Computed values

When Hf₂Ti₂In (space group Pmmm) (ε_biax = -1% in the (001) plane) is calculated with r2SCAN (remark: doubtful), the energy relative to the unstrained cell is 2.487 meV/atom.
We ran PBEsol on Pt3Cu2 (space group R-3m) and found that its formation energy is -0.05 eV per atom.
When Os₂B₃ (space group P6₃/mmc) is calculated with r2SCAN, the elastic constant C44 is 226.9 GPa, the Poisson's ratio (Hill average) is 0.248, the longitudinal speed of sound in a polycrystal is 6.678 km/s, the transverse speed of sound in a polycrystal is 3.864 km/s and the elastic Debye temperature is 601.7 K.
When EuZnIn (space group Imm2) (ε_biax = +0.8% in the (001) plane) is calculated with PBEsol, the lattice constant a is 4.779 Å, the lattice constant b is 7.558 Å, the lattice constant c is 7.983 Å, the density is 7.651 g/cm³, the mean distance to the nearest neighbour is 2.909 Å and the shortest distance from In to its first shell of neighbours is 2.741 Å.
When LaCo₂ (space group Fd-3m) (FM) is calculated with PBEsol, the lattice constant a is 7.129 Å, the density is 9.415 g/cm³ and the mean distance to the nearest neighbour is 2.665 Å. In the lab, LaCo2 (Fd-3m) shows a = 7.449 Å.
When Fe₅Si₇ (space group I4mm) is calculated with PBEsol+DMFT, the largest lasting moment of a d shell in the paramagnet is 0.448 μB, the largest instantaneous moment of a d shell is 1.701 μB and the mass enhancement of the quasiparticles is 1.521.
When HfTi₃CrC₅ (space group R3m) (ε_biax = -1.5% in the (0001) plane) is calculated with PBEsol, the density of states within about 0.2 eV of the Fermi level is 0.273 states/eV per atom, the energy relative to the unstrained cell is 8.103 meV/atom and the mean in-plane stress, positive in tension is -8.611 GPa.
When Sc₂SiSe (space group Cmcm) is calculated with SOGGA11, the volume is 19.8 Å³ per atom.
When PtPd₂Se₆ (space group C2/m) is calculated with r2SCAN+rVV10, the volume is 20.1 Å³ per atom.
When B₅NAs₂Sb₂ (space group R3m) is calculated with LDA, the computed band gap is 0.00 eV.
When K2SnCl4I2 (space group I4/mmm) is calculated with PBEsol+D3(BJ), the volume is 29.9 Å³ per atom.
We ran PBEsol on NaLiSn2Cl6 (space group R3) and found that its elastic constant C13 is 11.19 GPa, its elastic constant C33 is 20.58 GPa, its elastic constant C44 is 6.73 GPa, its Poisson's ratio (Hill average) is 0.364, its longitudinal speed of sound in a polycrystal is 2.743 km/s and its transverse speed of sound in a polycrystal is 1.267 km/s.